Simulation summary

| formula | symmetry | case | method | result | experiment |
|---|---|---|---|---|---|
| AgCNS | C2/c, #15 | +2.25% shear strain between [100] and [010] | CAM-B3LYP | calculated E_g^dir 6.827 eV | - |
| tin disulfide | R-3m, #166 | +1.5% biaxial strain in the (10-10) plane, other dimensions held | vdW-DF | calculated E_g^dir 1.732 eV | unstrained SnS2 (CdI2 type (C6), P-3m1): smallest direct gap 2.88 eV (direct transition, optical absorption) |
| NaAgTa2N4 | P1, #1 | - | Hartree-Fock | calculated E_g^dir 9.527 eV | - |
| LiHg2InSe2S2 | P-4, #81 | - | HSE03 | calculated E_g^dir 1.343 eV | - |
| SrZrSbAsO8 | Cm, #8 | - | HSE06 | calculated E_g^dir 4.765 eV | - |
| K4Ag3AuZr2S8 | C2, #5 | +1.6% uniaxial strain along [001], other dimensions held | r2SCAN | calculated E_g^dir 2.001 eV | - |
| Ba5As2OSe | P4/mmm, #123 | - | PBEsol | calculated E_g^dir 0.540 eV | - |
| Mn4Si7 | P-4c2, #116 | +1.6% uniaxial strain along [001], other dimensions held | HISS | calculated E_g^dir 1.443 eV | Mn4Si7 (P-4c2): smallest direct gap 0.9 eV (film, optical absorption) |
| Cd2Hg3S5 | R3m, #160 | +2.4% uniaxial strain along [1-100] | HSE06 | calculated E_g^dir 0.877 eV; strain energy 2.632 meV atom⁻¹; uniaxial normal stress (compression negative) 1.313 GPa | - |
| La2Sn2O7 | Fd-3m | - | HSE06 | calculated E_g^dir 4.480 eV | band gap 4.5 eV (pyrochlore) |
| Ca2HgO2I2 | C2/m, #12 | on the lattice of Ca2HgO2Br2 | DD-RSH-CAM | calculated E_g^dir 4.497 eV | - |
| InAl5As3P3 | P3m1 | - | r2SCAN50 | calculated E_g^dir 4.559 eV | - |
| In2Al3N5 | C2/m, #12 | +1% biaxial strain in the (001) plane | LDA | calculated E_g^dir 1.920 eV | - |
| ilmenite-type lithium niobate | R-3, #148 | - | RS-DDH | calculated E_g^dir 6.190 eV | LiNbO3 (R3c): smallest direct gap 4.0 eV (single crystal, 298 K, direct transition) |
| C6H12 | P21/c | at 1 GPa | HSE06+D3 | calculated E_g^dir 8.443 eV | - |
| C12H12N2Te2 | P-1, #2 | +1.5% uniaxial strain along [001] | EV93 | calculated E_g^dir 1.629 eV | - |
| SnGe5Si2 | Pmm2 | - | HSE06 | calculated E_g^dir 0.914 eV | - |
| alpha-tin selenide | - | +3.38% shear strain between [010] and [001] | HSE06 | calculated E_g^dir 1.396 eV | unstrained SnSe (orthorhombic layered Pmcn, Pnma): smallest direct gap 1.05 eV (300 K, polarised white-light reflection/transmission) |
| zinc-blende GaSb | F-43m | -2.4% biaxial strain in the (001) plane, other dimensions held | HSE06 | calculated E_g^dir 0.970 eV | unstrained GaSb (zincblende, F-43m): band gap 0.75 eV (300 K, direct) |
| AlB4N3P2 | Fmm2, #42 | - | HSE06 | calculated E_g^dir 1.975 eV | - |
| Ag3TlZrS4 | P-43m, #215 | on the lattice of Ag3TlTiS4 | HSE06 | calculated E_g^dir 3.536 eV; second-order elastic constant C11 67.95 GPa; second-order elastic constant C12 30.93 GPa; second-order elastic constant C44 -0.80 GPa | - |
| carbon dioxide | P4_2/mnm, #136 | at 4 GPa | r2SCAN+D4 | calculated E_g^dir 7.838 eV | - |
| magnesium orthogermanate | Imma, #74 | - | GW (G0W0@PBEsol) | calculated E_g^dir 5.715 eV | Mg2GeO4 (spinel, Fd-3m): optical gap 5.1 eV (film, spectroscopic ellipsometry) |
| C10H12N2O8S2 | P-1, #2 | at 1.5 GPa | r2SCANh | calculated E_g^dir 4.895 eV | - |